Computed values

| Compound | Space group | Theory | Result | observed |
|---|---|---|---|---|
| ordered Zn0.25Cd0.75S | No. 215 | PET-OMAD-S (machine-learned potential) | average volume per atom 23.2 Å³/atom | - |
| α-Ti | P63/mmc | DFT-PBEsol | DOS within ~0.2 eV of EF 1.066 states/eV per atom; ⟨vF⟩ 2.748 10⁵ m/s; GH 45.26 GPa; Young's modulus (Voigt–Reuss–Hill average) 120.5 GPa; elastic stiffness coefficient c11 180.0 GPa; elastic stiffness coefficient c12 92.88 GPa | shear modulus = 44 GPa (hexagonal), Young's modulus = 105 GPa (α, commercially pure), C11 = 162 GPa (hcp alpha, single crystal, ultrasonic), C12 = 92 GPa (hcp) |